{"compound": "matlockite (PbFCl)", "space_group": "P4/nmm, tetragonal", "method": "HSE06@PBE", "calculated VBM–CBM gap [eV]": 4.50, "experimental value": "band gap = 5.2 eV (single crystal, reflection spectroscopy)"}
{"compound": "In2Ga2P3As", "space_group": "Cm, monoclinic", "method": "HSE06+D4", "calculated VBM–CBM gap [eV]": 1.49}
{"compound": "VHI", "space_group": "P63/mmc", "method": "BLYP", "calculated VBM–CBM gap [eV]": 0.00}
{"compound": "GeSi3O8", "space_group": "Cmmm", "method": "PBE+D3", "calculated VBM–CBM gap [eV]": 3.94}
{"compound": "3R-MoSe2", "system": "-3% biaxial strain in the (0001) plane", "method": "GW (G₀W₀@PBE)", "calculated VBM–CBM gap [eV]": 1.17, "experimental value": "MoSe2 (R3m): optical gap = 1.54 eV (nanostructure, 1 layer, photoluminescence)"}
{"compound": "TaV2WO8", "space_group": "Cmm2", "system": "on the lattice of TaNb2WO8", "method": "r2SCAN", "calculated VBM–CBM gap [eV]": 0.00}
{"compound": "Sr3Ca3Au2Hg2", "space_group": "Amm2", "system": "+2% biaxial strain in the (001) plane", "method": "PBE+D3", "calculated VBM–CBM gap [eV]": 0.00}
{"compound": "Si2CGe", "space_group": "Cm, monoclinic", "system": "+2.4% shear strain between [010] and [001]", "method": "GFN1-xTB (tight binding)", "calculated VBM–CBM gap [eV]": 0.00}
{"compound": "Mn2SeTe", "space_group": "P4/mmm", "method": "MS2", "remark": "not the ground state", "calculated VBM–CBM gap [eV]": 0.00, "experimental value": "Mn2SeTe (alloy, P63mc): band gap = 2.7 eV (film, UV-visible optical transmission)"}
{"compound": "In2Ga3Al3N8", "space_group": "Pm, monoclinic", "system": "-2% biaxial strain in the (001) plane", "method": "mBJ", "calculated VBM–CBM gap [eV]": 1.90}
{"compound": "MgZn2O3", "space_group": "Imm2", "system": "+2% biaxial strain in the (001) plane", "method": "HSE06@PBE", "calculated VBM–CBM gap [eV]": 3.11, "experimental value": "MgZn2O3 (alloy, P63mc): band gap = 3.99 eV (film, optical transmission)"}
{"compound": "BaCaZr2O6", "space_group": "P4/mmm, tetragonal", "system": "on the lattice of SrCaZr2O6", "method": "PBE", "calculated VBM–CBM gap [eV]": 3.32}